Simulation summary

We ran DFT-r2SCAN on CdZnGe2P4 (space group I-4, #82) and found that its highest mode slope is 6.8 cm-1/GPa, its highest mode Gruneisen parameter is 1.36, its least Gruneisen parameter of modes from 50 cm-1 is -0.8 and its bulk modulus is 79 GPa.
We ran DFT-r2SCAN on the scandium chromium nitride ScCrN2 (space group R-3m, #166) and found that its highest mode slope is 3.1 cm-1/GPa, its highest mode Gruneisen parameter is 1.12, its least Gruneisen parameter of modes from 50 cm-1 is 1.12 and its bulk modulus is 238 GPa.
When the indium aluminum arsenide InAl3As4 (space group P-43m, #215) is calculated with DFT-r2SCAN, the highest mode slope is 5.5 cm-1/GPa, the highest mode Gruneisen parameter is 1.06, the least Gruneisen parameter of modes from 50 cm-1 is -1.4 and the bulk modulus is 71 GPa.
When LaC6N9 (space group Cmcm) is calculated with DFT-r2SCAN, the highest mode slope is 5.2 cm-1/GPa, the highest mode Gruneisen parameter is 0.05, the least Gruneisen parameter of modes from 50 cm-1 is -1.2 and the bulk modulus is 21 GPa.
When Cu3Si (tricopper silicide) (space group I4/mmm, #139) is calculated with DFT-r2SCAN, the highest mode slope is 4.4 cm-1/GPa, the highest mode Gruneisen parameter is 2.64, the least Gruneisen parameter of modes from 50 cm-1 is 2.34 and the bulk modulus is 164 GPa.
We ran r2SCAN+rVV10 on InSbS (space group C2/m, #12) and found that its highest mode slope is 2.7 cm-1/GPa, its highest mode Gruneisen parameter is 0.17, its least Gruneisen parameter of modes from 50 cm-1 is -0.2 and its bulk modulus is 18 GPa.
We ran DFT-r2SCAN on chalcopyrite copper aluminum selenide and found that its highest mode slope is 6.0 cm-1/GPa, its highest mode Gruneisen parameter is 1.17, its least Gruneisen parameter of modes from 50 cm-1 is -1.0 and its bulk modulus is 72 GPa. As measured, CuAlSe2 (I-42d) has a bulk modulus of 84 GPa (chalcopyrite).
We ran DFT-r2SCAN on CaAgAs (space group P-62m) and found that its highest mode slope is 4.5 cm-1/GPa, its highest mode Gruneisen parameter is 1.25, its least Gruneisen parameter of modes from 50 cm-1 is 1.1 and its bulk modulus is 67 GPa.
When the barium vanadium oxide Ba2VO4 (space group P21/c, #14) is calculated with r2SCAN+U, the highest mode slope is 6.8 cm-1/GPa, the highest mode Gruneisen parameter is 0.60, the least Gruneisen parameter of modes from 50 cm-1 is -0.03 and the bulk modulus is 67 GPa.
When w-boron nitride is calculated with DFT-r2SCAN, the highest mode slope is 1.9 cm-1/GPa, the highest mode Gruneisen parameter is 0.63, the least Gruneisen parameter of modes from 50 cm-1 is 0.23 and the bulk modulus is 392 GPa. In experiments on it, the bulk modulus is 400 GPa (wurtzite, 300 K).
We ran DFT-r2SCAN on Heusler ScPt2Al and found that its highest mode slope is 3.0 cm-1/GPa, its highest mode Gruneisen parameter is 1.84, its least Gruneisen parameter of modes from 50 cm-1 is 1.84 and its bulk modulus is 173 GPa.
We ran DFT-r2SCAN on Bi2O2(SeO4) (space group Ccce) and found that its highest mode slope is 4.3 cm-1/GPa, its highest mode Gruneisen parameter is 0.58, its least Gruneisen parameter of modes from 50 cm-1 is 0.16 and its bulk modulus is 116 GPa.
We ran DFT-r2SCAN on the barium yttrium ruthenium oxide Ba3YRu2O9 (space group P63/mmc, #194) and found that its highest mode slope is 8.4 cm-1/GPa, its highest mode Gruneisen parameter is 1.38, its least Gruneisen parameter of modes from 50 cm-1 is 0.42 and its bulk modulus is 130 GPa.
When the zirconium oxide Zr3O (space group R-3c, #167) is calculated with DFT-r2SCAN, the highest mode slope is 5.6 cm-1/GPa, the highest mode Gruneisen parameter is 1.79, the least Gruneisen parameter of modes from 50 cm-1 is 0.7 and the bulk modulus is 140 GPa.
We ran DFT-r2SCAN on the zinc palladium platinum oxide ZnPdPt2O6 (space group Cmmm, #65) and found that its highest mode slope is 5.1 cm-1/GPa, its highest mode Gruneisen parameter is 1.50, its least Gruneisen parameter of modes from 50 cm-1 is 0.5 and its bulk modulus is 216 GPa.
When MgZnO2 (space group I-42d) is calculated with DFT-r2SCAN, the highest mode slope is 7.1 cm-1/GPa, the highest mode Gruneisen parameter is 1.75, the least Gruneisen parameter of modes from 50 cm-1 is -0.5 and the bulk modulus is 137 GPa.
When Rb2SrP2O7 (space group C2/c) is calculated with DFT-r2SCAN, the highest mode slope is 8.8 cm-1/GPa, the highest mode Gruneisen parameter is 0.35, the least Gruneisen parameter of modes from 50 cm-1 is -0.03 and the bulk modulus is 46 GPa.
We ran DFT-r2SCAN on the niobium aluminum carbide Nb3Al2C (space group P4132, #213) and found that its highest mode slope is 5.3 cm-1/GPa, its highest mode Gruneisen parameter is 1.57, its least Gruneisen parameter of modes from 50 cm-1 is 1.13 and its bulk modulus is 199 GPa.
When Sm(SeO3)Cl (space group Pnma, #62) is calculated with DFT-r2SCAN, the highest mode slope is 2.2 cm-1/GPa, the highest mode Gruneisen parameter is 0.07, the least Gruneisen parameter of modes from 50 cm-1 is -3.3 and the bulk modulus is 30 GPa.
When the hafnium antimonide HfSb (space group P213, #198) is calculated with DFT-r2SCAN, the highest mode slope is 3.1 cm-1/GPa, the highest mode Gruneisen parameter is 1.86, the least Gruneisen parameter of modes from 50 cm-1 is 1.0 and the bulk modulus is 117 GPa.
When orthorhombic bismuth iron oxide is calculated with r2SCAN+U, the highest mode slope is 5.8 cm-1/GPa, the highest mode Gruneisen parameter is 1.70, the least Gruneisen parameter of modes from 50 cm-1 is 0.7 and the bulk modulus is 181 GPa. Experiment gives BiFeO3 (R3c) a bulk modulus of 100 GPa (powder, synchrotron XRD in a diamond anvil cell at room temperature).
When ZnTiN2 (space group Pna21) is calculated with DFT-r2SCAN, the highest mode slope is 3.3 cm-1/GPa, the highest mode Gruneisen parameter is 0.74, the least Gruneisen parameter of modes from 50 cm-1 is -0.4 and the bulk modulus is 170 GPa.
When Gd2SCl4 (space group C2/c, #15) is calculated with DFT-r2SCAN, the highest mode slope is 6.3 cm-1/GPa, the highest mode Gruneisen parameter is 1.03, the least Gruneisen parameter of modes from 50 cm-1 is 0.89 and the bulk modulus is 50 GPa.
When Na2Ti3O7 (disodium trititanate) (space group P21/m, #11) is calculated with DFT-r2SCAN, the highest mode slope is 6.8 cm-1/GPa, the highest mode Gruneisen parameter is 0.75, the least Gruneisen parameter of modes from 50 cm-1 is 0.02 and the bulk modulus is 101 GPa.